[GLLB-SC] ordered Sn0.1Si0.9 [#82] (remark: doubtful): effective mass of electrons = 0.27 mₑ
[DFT (LDA)] Ti3NbAl2C2 [#164], P-3m1 atomic arrangement with 17% mixed pairs: electronic DOS in a window of about ±0.4 eV centered on the Fermi energy = 0.370 states/eV per atom, total-energy difference E − E(ordered P3m1) = -0.125 meV per atom
[PET-OMat-S (machine-learned potential)] Ta7TiC8 [#47]: GH = 178.6 GPa, isotropic Young's modulus in the Voigt–Reuss–Hill (VRH) scheme = 450.0 GPa, Hill-averaged Poisson ratio = 0.260, speed of sound (longitudinal, polycrystalline) = 6.465 km s⁻¹, transverse elastic wave velocity in the polycrystal = 3.683 km s⁻¹, Debye temperature from elastic wave velocities = 546.0 K
[PET-OMAD-S (machine-learned potential)] Zr2V2WRe [#12]: lowest optical phonon frequency at Γ (imaginary shown as negative) = 134.6 cm-1
[MACE-MPA-0 (machine-learned potential)] TaZrSi2 [#166], biaxially strained by -2% in the (0001) plane: ΔE vs. the undeformed cell = 7.852 meV per atom, average in-plane normal stress (+ tensile, − compressive) = -3.688 GPa
[PET-OMat-S (machine-learned potential)] FeCoS2 [#166]: elastic stiffness c44 = 35.18 GPa, Hill-averaged Poisson ratio = 0.357, speed of sound (longitudinal, polycrystalline) = 4.494 km s⁻¹, transverse elastic wave velocity in the polycrystal = 2.122 km s⁻¹, Debye temperature from elastic wave velocities = 296.6 K
[DFT (PBE)] Sc3LaC [#221]: electronic DOS in a window of about ±0.2 eV centered on the Fermi energy = 1.282 states/eV per atom
[DFT (PBE)] α-elemental tin [#227]: electronic DOS in a window of about ±0.2 eV centered on the Fermi energy = 0.077 states/eV per atom
[DFT (PBEsol)] CoCu [#194], +1.6% axial strain in the [1-100] direction: ⟨ε⊥⟩ = -0.495 %
[HSE06@PBE] W2Mo2SeTe7 [#156], -3% biaxial strain in (0001), no Poisson relaxation: theoretical smallest valence-to-conduction band gap at the same k-point = 1.296 eV
[DFT (PBEsol)] C15 LaIr2: lowest optical phonon frequency at Γ (imaginary shown as negative) = 57.28 cm-1
[DFT (PBEsol)] LiAgP2Te6 [#5]: volume = 27.8 Å3/atom
[PBE+D3(BJ)] As2SeTe2 [#12]: formation energy from the elements = 0.00 eV atom⁻¹
[PBE+D3(BJ)] W4Se5Te3 [Cm], -0.75% uniaxial strain along [001]: maximum first-shell bond length around tellurium = 2.719 angstrom, ⟨ε⊥⟩ = 0.126 %
[WC] AgAlS2 [R3m]: energy relative to the I-42d phase = 45.95 meV per atom
[GLLB-SC] WMoS2Se2 [P-6m2]: theoretical E_gap = 0.83 eV; vs lab value: WMoS2Se2 (alloy, P63/mmc): optical gap 1.74 eV (nanostructure, UV-Vis absorbance)
[DFT (LDA)] NiAgCu2 [#119], +1.2% axial strain in the [110] direction: theoretical E_gap = 0.00 eV
[optB86b-vdW] Cu2Pt [#155] (remark: doubtful: it includes the strain energy of another functional's geometry): formation energy from the elements = -0.09 eV atom⁻¹
[PET-MAD-S 1.6 (machine-learned potential)] Cd7SeSTe5 [Cm]: lowest optical phonon frequency at Γ (imaginary shown as negative) = 23.46 cm-1
[PET-OMat-S (machine-learned potential)] Cu2BiS3 [#14]: lowest optical phonon frequency at Γ (imaginary shown as negative) = 31.09 cm-1
[DFT (PBE)] GaNbCGe [P3m1]: electronic DOS in a window of about ±0.2 eV centered on the Fermi energy = 0.474 states/eV per atom
[DFT (PBEsol)] CsRbMnH6 [#216] (remark: without LO-TO splitting): highest optical phonon frequency at Γ = 1692 cm-1
[DFT (PBE)] Ca5Ni9As7 [#174]: volume = 16.9 Å3/atom
[PBEsol+D3(BJ)] InGa6AlN8 [#8], uniaxial [100] strain of +3%, laterally clamped: theoretical smallest valence-to-conduction band gap at the same k-point = 1.285 eV